Calculated properties

hybrid DFT (HSE06) gives AlBNAs in Pmm2 a volume of 12.1 Å³ per atom.
PET-OMAD-S (machine-learned potential) predicts that BiBa2SbO6 in R-3 has a volume of 15.6 Å³ per atom. In experiments on it, the volume is 15.66 Å³/atom (diffraction).